{"formula": "rhombohedral CrF3", "sg": "No. 167", "case": "(01-12) facet", "xc": "r²SCAN+rVV10", "remark": "about 0.9 eV more on a face of like energy", "CBM depth below vacuum (semi-local functional) [eV]": 5.76, "ionization potential (semilocal DFT) [eV]": 8.81}
{"formula": "Sc2TeO6", "sg": "P321", "case": "(03-32) surface", "xc": "DFT-r2SCAN", "remark": "about 0.3 eV more on a face of like energy", "CBM depth below vacuum (semi-local functional) [eV]": 3.83, "ionization potential (semilocal DFT) [eV]": 7.55}
{"formula": "jadeite (AlNaSi2O6)", "case": "(110) facet", "xc": "r²SCAN+rVV10", "CBM depth below vacuum (semi-local functional) [eV]": 1.57, "ionization potential (semilocal DFT) [eV]": 7.95}
{"formula": "SrAl2Sb2O7", "sg": "R32", "case": "(0001) surface", "xc": "r²SCAN+rVV10", "remark": "about 0.9 eV more on a face of like energy", "CBM depth below vacuum (semi-local functional) [eV]": 1.46, "ionization potential (semilocal DFT) [eV]": 5.10}
{"formula": "tetragonal SnS2", "sg": "No. 137", "case": "(001) facet", "experiment": "SnS2 (2H polytype, hexagonal layered, P-3m1): electron affinity = 4.16 eV (single crystal, (001) face, 300 K, IPES and XPS secondary electron cut-off), ionisation energy = 6.44 eV (single crystal, (001) face, 300 K, XPS valence band and secondary electron cut-off)", "xc": "r²SCAN+rVV10", "CBM depth below vacuum (semi-local functional) [eV]": 4.93, "ionization potential (semilocal DFT) [eV]": 6.36}
{"formula": "orthorhombic AlLiNa2P2", "sg": "No. 64", "case": "(010) facet", "xc": "r²SCAN+rVV10", "CBM depth below vacuum (semi-local functional) [eV]": 0.62, "ionization potential (semilocal DFT) [eV]": 2.92}
{"formula": "tetragonal Bi3O2S3", "sg": "No. 139", "case": "(001) facet", "xc": "r²SCAN+rVV10", "CBM depth below vacuum (semi-local functional) [eV]": 4.22, "ionization potential (semilocal DFT) [eV]": 4.74}
{"formula": "LiDyW2O8", "sg": "P2/c", "case": "(100) surface", "xc": "r²SCAN+rVV10", "remark": "4f levels left out", "CBM depth below vacuum (semi-local functional) [eV]": 3.61, "ionization potential (semilocal DFT) [eV]": 7.61}
{"formula": "KLaTe2", "sg": "R-3m", "case": "(10-14) surface", "xc": "r²SCAN+rVV10", "CBM depth below vacuum (semi-local functional) [eV]": 3.07, "ionization potential (semilocal DFT) [eV]": 4.87}
{"formula": "tetragonal ScAgBa2O4", "sg": "No. 123", "case": "(101) facet", "xc": "r²SCAN+rVV10", "remark": "about 1.1 eV more on a face of like energy", "CBM depth below vacuum (semi-local functional) [eV]": 1.99, "ionization potential (semilocal DFT) [eV]": 4.24}
{"formula": "hexagonal Na2CO3", "sg": "No. 194", "case": "(10-11) facet", "xc": "r²SCAN+rVV10", "remark": "about 1.2 eV less on a face of like energy; the crystal distorts in a learned potential", "CBM depth below vacuum (semi-local functional) [eV]": 0.63, "ionization potential (semilocal DFT) [eV]": 4.59}
{"formula": "Sr3(BO3)As", "sg": "P63/mmc", "case": "(10-12) surface", "xc": "r²SCAN+rVV10", "remark": "about 1.0 eV more on a face of like energy", "CBM depth below vacuum (semi-local functional) [eV]": 0.20, "ionization potential (semilocal DFT) [eV]": 2.65}
{"formula": "Pr3NbO4I6", "sg": "P63/m", "case": "(10-10) surface", "xc": "r²SCAN+rVV10", "remark": "4f levels left out", "CBM depth below vacuum (semi-local functional) [eV]": 4.99, "ionization potential (semilocal DFT) [eV]": 6.41}
{"formula": "orthorhombic VCa3N3", "sg": "No. 63", "case": "(010) facet", "xc": "DFT-r2SCAN", "CBM depth below vacuum (semi-local functional) [eV]": 1.27, "ionization potential (semilocal DFT) [eV]": 2.33}
{"formula": "orthorhombic InBa2SbSe5", "sg": "No. 36", "case": "(010) facet", "xc": "r²SCAN+rVV10", "remark": "about 0.6 eV less on a face of like energy", "CBM depth below vacuum (semi-local functional) [eV]": 4.48, "ionization potential (semilocal DFT) [eV]": 5.60}
{"formula": "triclinic Zn4Ca8Ge5Si3O28", "sg": "No. 1", "case": "(110) facet", "xc": "r²SCAN+rVV10", "remark": "from the mean of two faces 0.4 eV apart", "CBM depth below vacuum (semi-local functional) [eV]": 2.94, "ionization potential (semilocal DFT) [eV]": 6.99}
{"formula": "orthorhombic CuLaPbS3", "sg": "No. 62", "case": "(001) facet", "xc": "r²SCAN+rVV10", "remark": "from the mean of two faces 0.3 eV apart", "CBM depth below vacuum (semi-local functional) [eV]": 3.41, "ionization potential (semilocal DFT) [eV]": 5.12}
{"formula": "Ca2CdP2", "sg": "Cmc21", "case": "(130) surface", "xc": "r²SCAN+rVV10", "CBM depth below vacuum (semi-local functional) [eV]": 1.92, "ionization potential (semilocal DFT) [eV]": 3.50}
{"formula": "GaP", "case": "(110) facet", "experiment": "electron affinity = 3.74 eV ((110) face, photoemission ionisation energy less the band gap), ionisation energy = 5.95 eV ((110) face)", "xc": "r²SCAN+rVV10", "CBM depth below vacuum (semi-local functional) [eV]": 3.74, "ionization potential (semilocal DFT) [eV]": 5.52}
{"formula": "orthorhombic CdP2", "case": "(100) facet", "xc": "r²SCAN+rVV10", "CBM depth below vacuum (semi-local functional) [eV]": 3.24, "ionization potential (semilocal DFT) [eV]": 4.82}
{"formula": "AlSiTe", "sg": "R-3m", "case": "(0001) surface", "xc": "r²SCAN+rVV10", "CBM depth below vacuum (semi-local functional) [eV]": 3.48, "ionization potential (semilocal DFT) [eV]": 4.61}
{"formula": "Ag2MgSiTe4", "sg": "I-42m", "case": "(001) surface", "xc": "r²SCAN+rVV10", "CBM depth below vacuum (semi-local functional) [eV]": 3.89, "ionization potential (semilocal DFT) [eV]": 4.88}
{"formula": "CdBe2Se3", "sg": "Fdd2", "case": "(010) surface", "xc": "r²SCAN+rVV10", "CBM depth below vacuum (semi-local functional) [eV]": 3.08, "ionization potential (semilocal DFT) [eV]": 5.98}
{"formula": "tetragonal zircon VBiO4", "sg": "No. 141", "case": "(100) facet", "xc": "r²SCAN+rVV10", "CBM depth below vacuum (semi-local functional) [eV]": 4.80, "ionization potential (semilocal DFT) [eV]": 7.61}